First-principles data

Calculations on ordered In₀.₂Ga₀.₈P (Imm2) with DFT-PBE yield a volume of 21.9 Å³/atom.
Calculations on Li₃AlGa₂O₆ (C2/m) with MACE-MPA-0 (machine-learned potential) yield a volume of 8.4 Å³/atom.
With MACE-MPA-0 (machine-learned potential), we obtain for LaAlO₃ (Imma) a volume of 11.2 Å³/atom. Experimentally, LaAlO3 (Pm-3m) has a volume of 11.08 Å³/atom (diffraction).
With MACE-MPA-0 (machine-learned potential), we obtain for InSe (Pnnm) a volume of 28.8 Å³/atom.
With DFT-PBEsol, we obtain for ordered PbS₀.₅Se₀.₅ (R3̄m) a volume of 26.9 Å³/atom.
Calculations on Mg₃SbAs (C2/m) with PET-MAD-S 1.6 (machine-learned potential) yield a volume of 23.7 Å³/atom.
With DFT-PBEsol, we obtain for SnGeSi (P3m1) a volume of 25.6 Å³/atom.
Calculations on Al₅Cu₂Ni₃ (C2/m) with EAM (force field) yield a volume of 15.0 Å³/atom.
With PET-OMAD-S (machine-learned potential), we obtain for BaSrTi₂O₆ (Fm3̄m) a volume of 12.2 Å³/atom.
With PBE+D3(BJ), we obtain for WMo₂S₆ (Cm) a volume of 17.2 Å³/atom.
With DFT-PBEsol, we obtain for MoGeSi (I4mm) a volume of 14.0 Å³/atom.
Calculations on CsKPtCl₃Br₃ (R3m) with PET-OMAD-S (machine-learned potential) yield a volume of 29.9 Å³/atom.
Calculations on La₄Ag₈Mg₃In (Pm3̄m) with PET-MAD-S 1.6 (machine-learned potential) yield a volume of 23.5 Å³/atom.
With PET-MAD-S 1.6 (machine-learned potential), we obtain for Pt₃AuBi₂Sn₂ (P3m1) a volume of 22.4 Å³/atom.
Calculations on pseudobrookite MgTi₂O₅ with DFT (LDA) yield a volume of 11.0 Å³/atom. Measurements on it find a volume of 11.37 Å³/atom (diffraction).
Calculations on PbBr₂ (P6₃mc) with r2SCAN+rVV10 yield a volume of 35.1 Å³/atom. As measured, PbBr2 (Pnma) has a volume of 30.32 Å³/atom (diffraction).